First-principles data

DFT-LDA run on vacancy-ordered double perovskite Br6Rb2Sn (111) surface (No. 225), 6.4 Å film finished: E_vac − E_CBM = 5.04 eV
r²SCAN run on ordered Si0.5Sn0.125Ge0.375 (No. 215) finished: Voigt–Reuss–Hill shear modulus = 56.28 GPa, Young's modulus E in the Hill approximation = 136.0 GPa, mixing enthalpy with respect to F-43m SiSn and F-43m SiGe = 33.29 meV atom⁻¹, Voigt-Reuss-Hill Poisson ratio ν_VRH = 0.208, Vickers hardness (empirical model) = 8.499 GPa, longitudinal acoustic velocity (polycrystalline average) = 6.101 km s⁻¹
vdW-DF run on LaOBiS2 (P4/nmm), sheet, 1 layer finished: VBM depth below vacuum = 5.18 eV
r²SCAN run on ordered PtCuTe1.5S0.5 (No. 139) finished: average volume per atom = 19.6 Å³ per atom
GGA-PBEsol run on tetragonal MgO6Sr2W (100) surface, 11.0 Å film (remark: doubtful: it includes the strain energy of another functional's geometry) finished: surface energy = 1.39 J/m^2
r²SCAN run on BCaGeP, thin (100)-oriented layer, about 8 Å thick (on the ordered crystal's own axes), with Pb for the outermost Ge (remark: doubtful) finished: DOS within ~0.2 eV of EF = 0.469 states/eV per atom
rev-vdW-DF2 run on Sn2PtSSe5, sheet (remark: doubtful) finished: E_vac − E_CBM = 4.89 eV
GGA-PBE run on ordered W0.6Mo0.4Si2 (001) surface (No. 69), 11.4 Å film finished: surface energy = 2.29 J/m^2
GGA-PBE run on ilmenite-type NaNbO3 (10-11) surface, 13.3 Å film finished: E_vac − E_CBM = 2.39 eV
HSE06@PBE run on S2SeZn3 (No. 156), neutral S-on-Zn antisite defect (S_Zn) (site 5 of 6), 36-atom cell finished: computed largest eigenvalue gap in the neighborhood of the Fermi level = 1.966 eV, computed energy separation between the highest filled and lowest empty states = 1.966 eV
GGA-PBEsol run on titanium vanadium carbide (TiVC2) (No. 123), (110)-oriented surface, 4.2 Å film finished: surface energy = 1.83 J/m^2
GGA-PBE run on ordered CdS0.5Se0.5 (No. 6), neutral Cd vacancy (V_Cd) (site 2 of 8), 32-atom cell (remark: doubtful: the moment doesn't fit the electron count, so bands are partly filled on this k-mesh) finished: cell spin magnetic moment = 1.395 μ_B, maximum local spin moment = 0.178 μ_B
PW91 run on magnesium phosphide (Mg3P2) (No. 224) finished: computed minimum direct energy gap = 1.226 eV [experiment: Mg3P2 (Ia-3): band gap = 1.6 eV (approximate value)]
GGA-PBE run on lanthanum nickel sulfide (La2NiS4) (No. 139), (100)-oriented surface, 9.4 Å film finished: surface energy = 0.40 J/m^2
r²SCAN run on CeGeNi2Si (100) surface (No. 107), 8.2 Å film finished: WF = 3.95 eV
revTPSS run on rock-salt OYb (remark: 4f levels left out) finished: computed bandgap = 3.30 eV [experiment: OYb (Fm-3m): band gap = 0.25 eV (film, optical absorption)]
optB88-vdW run on lead germanide (PbGe) (No. 216), (110)-oriented surface, 11.4 Å film (remark: doubtful: it includes the strain energy of another functional's geometry) finished: surface energy = 0.61 J/m^2
r²SCAN run on Rh, neutral interstitial B atom (B_i), 27-atom cell finished: DOS within ~0.4 eV of EF = 1.312 states/eV per atom
DFT-LDA run on B20 NiSi (001) surface, 8.9 Å film (remark: doubtful: the average over energy may be far from the value at the Fermi level itself, and can even change the other way) finished: DOS within ~0.2 eV of EF = 0.339 states/eV per atom
r²SCAN+rVV10 run on GeSb2Te4 (No. 160), two-dimensional crystal, 1 layer (remark: doubtful) finished: VBM depth below vacuum = 4.70 eV
DFT-LDA run on Al2PAs (R3m), (11-20) surface, 5.9 Å film finished: VBM depth below vacuum = 5.61 eV
r²SCAN run on TiNbGe2 (Cmmm), (010) surface, 9.4 Å film (remark: doubtful: it includes the strain energy of another functional's geometry) finished: surface energy = 1.05 J/m^2
r²SCAN+rVV10 run on ordered In0.5Ga0.5Sb (11-20) surface (No. 156), 8.9 Å film finished: E_vac − E_CBM = 3.86 eV
revPBE run on AlAsGaN (11-20) surface (No. 160), 5.3 Å film finished: E_vac − E_CBM = 4.07 eV
GGA-PBEsol run on D019 Co3W (0001) surface (No. 194), 6.1 Å film finished: magnetization M = 0.40 μB/atom
GGA-PBEsol run on ScAlN2 (P4/mmm), neutral N vacancy (next to 4 Al and 2 Sc), 32-atom cell finished: mean outward relaxation of the nearest neighbours around the defect = 0.068 Å, largest displacement magnitude among host-lattice atoms = 0.345 Å
GGA-PBEsol run on intermetallic TiTaRu4Al2 (11-20) surface (No. 166), 8.6 Å film finished: DOS within ~0.2 eV of EF = 0.536 states/eV per atom
GGA-PBE run on tungsten molybdenum silicide (W2MoSi6) (No. 12) finished: average volume per atom = 13.6 Å³ per atom
DFT-LDA run on gallium aluminum oxide (GaAlO3) (No. 161), (11-20)-oriented surface, 7.3 Å film finished: surface energy = 2.03 J/m^2
PET-OMAD-S (machine-learned potential) run on zirconium tin oxide (Zr3SnO8) (No. 148) finished: bulk elastic modulus = 216 GPa
r²SCAN run on corundum-type In2O3 (R-3c), (0001) surface, 9.7 Å film finished: mean nearest-neighbour distance = 2.077 Å, z_max − z_min of the slab's atomic positions = 7.513 Å, min. internuclear distance = 1.987 Å
PBEsol+D3(BJ) run on ordered Sn0.5Si0.5O2 (No. 65) finished: computed bandgap = 1.88 eV